[SevenNet-l3i5+D3(BJ) (machine-learned potential)] RbTlO (P4/nmm): average volume per atom = 31.9 Å3/atom
[PBEsol+U] Mg2TiSiO6 (R3): electron band mass = 2.07 m_0
[PBE0] MgO (Pm-3n), (001)-plane biaxial strain: -1%: calculated direct band gap = 5.137 eV [experiment: unstrained MgO (Fm-3m): band gap 7.8 eV]
[DFT-r2SCAN] ZrAl5C6 (C2/m), [010], [001] shear strain component = +3%: N(E) within ~0.4 eV of E_F = 0.499 states/eV per atom, strain energy E_s = 1.808 meV atom⁻¹, τ = 1.836 GPa
[DFT (LDA)] Cd3Se2Te (P3m1), (0001) in-plane biaxial strain of +3%, no out-of-plane cell relaxation: strain energy E_s = 18.14 meV atom⁻¹, ⟨σ_∥⟩ (tension positive) = 3.073 GPa
[DFT (LDA)] L10 NiFe (P4/mmm): average volume per atom = 10.5 Å3/atom [experiment: volume 11.49 Å³/atom (diffraction)]
[DFT-r2SCAN] Pb2HfNbO6 (P4/mmm), P4/mmm atomic arrangement with 67% mixed pairs: N(E) within ~0.4 eV of E_F = 0.404 states/eV per atom, ΔE relative to the Fm-3m configuration = 0.227 meV atom⁻¹
[AM05] Pd3Au3Sn2 (R-3m), fixed Co3Au3Sn2 cell: N(E) within ~0.2 eV of E_F = 0.343 states/eV per atom
[HSE06@PBE] Ru4GeSi3 (R3), (0001)-plane biaxial strain: -1% (remark: doubtful: the step to a band edge, which was taken from another method's bands, may not hold here): calculated energy gap = 0.23 eV
[GLLB-SC] Ga3P2As (P3m1), (0001) in-plane biaxial strain of +1.6%, no out-of-plane cell relaxation: electron band mass = 0.19 m_0
[DFT-r2SCAN] Pt2SeTe3 (C2/m) (remark: doubtful: it includes the strain energy of another functional's geometry): ΔE relative to the Cm configuration = -3.333 meV atom⁻¹
[MACE-MPA-0+D3(BJ) (machine-learned potential)] CdZnTe2 (P-4m2): average volume per atom = 31.7 Å3/atom
[SCAN] SnSi4C (P3m1): N(E) within ~0.2 eV of E_F = 0.163 states/eV per atom
[PBE+D3(BJ)] VPtTe4 (P2/m), -3% biaxial strain in the (100) plane: average volume per atom = 24.0 Å3/atom
[PET-MAD-S 1.6 (machine-learned potential)] SnSiGe2 (P3m1): average volume per atom = 25.3 Å3/atom
[DFT-PBEsol] SrZrC4 (C2/m): length of lattice vector a = 7.294 Å, length of lattice vector b = 3.561 Å, lattice constant c = 7.176 Å, ρ = 4.580 g/cm3, average distance from each atom to its closest neighbor = 1.690 Å, angle β between the conventional lattice vectors a and c = 118.0 °